HSEsol gives GeC in P3m1 a theoretical minimum vertical band gap of 4.241 eV.
PBE+D3(BJ) gives PtZrS4 in P2/m (-1.5% uniaxial strain along [010]) a theoretical minimum vertical band gap of 0.803 eV.
GGA-PBEsol predicts that Ga4AlP5 in Imm2 (-0.5% biaxial strain in the (010) plane) has a theoretical minimum vertical band gap of 1.577 eV.
DFT-LDA predicts that HgBr2 in P42/nmc has a theoretical minimum vertical band gap of 1.066 eV. When HgBr2 (Cmc21) is measured, the band gap is 3.6 eV.
HSE06@PBE predicts that PbSiC2 in P3m1 (on the lattice of SnSiC2) has a theoretical minimum vertical band gap of 1.393 eV.
r²SCAN predicts that ordered AlSb0.5As0.5 in Pmn21 has a theoretical minimum vertical band gap of 1.196 eV.
r²SCANh predicts that BeSeO4 in I-4 (on the lattice of BeSO4) has a theoretical minimum vertical band gap of 6.655 eV.
GGA-PBE predicts that BiAlO3 in R3m (at 7.5 GPa) has a theoretical minimum vertical band gap of 2.774 eV.
HSE06@PBE predicts that a sheet of BiSbSe2Te has a theoretical minimum vertical band gap of 1.658 eV.
HSE06@PBE gives SnSi2O6 in C2 (-2.25% biaxial strain in the (001) plane) a theoretical minimum vertical band gap of 5.445 eV.
GGA-PBE gives LuInGa2O6 in P-3m1 a theoretical minimum vertical band gap of 1.867 eV.
HSE06@PBE gives GeSi2N4 in Pm (-1.2% biaxial strain in the (100) plane) a theoretical minimum vertical band gap of 5.563 eV.
HSE06@PBE predicts that SiO2 in C2 (+2% biaxial strain in the (001) plane) has a theoretical minimum vertical band gap of 7.314 eV. In experiments on unstrained SiO2 (P42/mnm), the optical gap is 8.75 eV (single crystal, 290 K, optical absorption threshold).
HSE06@PBE gives NbLaPb2O6 in C2/m (on the lattice of Ba2LaNbO6) a theoretical minimum vertical band gap of 3.182 eV.
HSE gives zinc-blende GaSb in F-43m a theoretical minimum vertical band gap of 0.595 eV. Measurements on it find a band gap of 0.7 eV (cubic, 300 K).
HSE06@PBE gives 1T-HfS2 in P-3m1 (+1% biaxial strain in the (0001) plane) a theoretical minimum vertical band gap of 2.851 eV.